According to rev-vdW-DF2, TiHfSi₂C₄ in P3m1, no. 156 has a theoretical band gap of 0.98 eV.

Measurements on Si (Fd-3m) find a bulk modulus of 99 GPa (experimental reference value). According to RPBE, diamond cubic Si in Fd-3m has a bulk modulus of 85 GPa.

According to DFT (PBEsol), the neutral O vacancy (site 2 of 3) in GeSi₃O₈ in Cmmm, no. 65 (24-atom supercell, elemental reference states) has a formation energy of 5.31 eV.

At the BLYP level, Sb substituting for Sn in SnGe in R-3m (1 in 14) (remark: doubtful: it includes the strain energy of another functional's geometry) shows a substitution energy of -0.10 eV.

At the TPSS level, VTiGeSi₃ in C2, no. 5 shows a density of states within about 0.4 eV of the Fermi level of 0.361 states/eV per atom.

At the PBE+D3(BJ) level, a (10-10) film of BaCl₂ (t ≈ 14 Å, outermost Cl atoms replaced with I) shows an electron affinity of 2.82 eV.

At the DFT (PBEsol) level, the (100) surface of MgFeF4 in Cmmm (10.0 Å film) shows a mean distance to the nearest neighbour of 1.976 Å, a distance between the film's outermost nuclei of 9.216 Å and a shortest distance between two atoms of 1.880 Å.

According to DFT (LDA), a neutral In-on-Ga antisite in InGaSe2 in P-6m2 (32-atom cell, from the pure elements) (remark: doubtful: it includes the strain energy of another functional's geometry) has a formation energy of 0.08 eV.

At the DFT (PBEsol) level, Rb₅KF₆ in C2/m, no. 12 shows a bulk modulus of 29 GPa.

According to PBE0@PBE, a neutral Nb antisite on the Ta site in NbTaO₅ in C2/m, no. 12 (28-atom host supercell) has a theoretical widest gap near the Fermi level of 4.262 eV and a theoretical gap between filled and empty levels of 4.262 eV.

Experimentally, TaN (phase not stated) has a work function of 4.3 eV (film, approximate, gate metal). At the DFT (PBE) level, the theta-TaN(112̄0) surface in P6̄m2, no. 187 (t_film = 7.3 Å) shows a work function of 4.51 eV.

At the DFT (PBE) level, Bi₂AlIn in R3̄m, no. 166 shows a formation energy of 0.12 eV per atom.

According to PBE+D3, the In₂Na(101̄1) surface in P6/mmm, no. 191 (t_film = 13.8 Å) (remark: doubtful: it includes the strain energy of another functional's geometry) has a surface energy of 0.54 J/m².

According to PET-MAD-S 1.6 (machine-learned potential), AlIrRuTi in P4mm, no. 99 has a bulk modulus of 200 GPa.

As measured, Zr2Ir (I4/mcm) has a = 6.51 Å (polycrystal, powder X-ray diffraction). At the DFT (r2SCAN) level, Zr2Ir in I4/mcm shows a lattice constant a of 6.504 Å, a lattice constant c of 5.787 Å, a density of 10.17 g/cm³, a mean distance to the nearest neighbour of 2.805 Å and a shortest distance between two atoms of 2.805 Å.

At the DFT (PBEsol) level, fluorite-type Sn₂Pt shows a density of states within about 0.4 eV of the Fermi level of 0.349 states/eV per atom.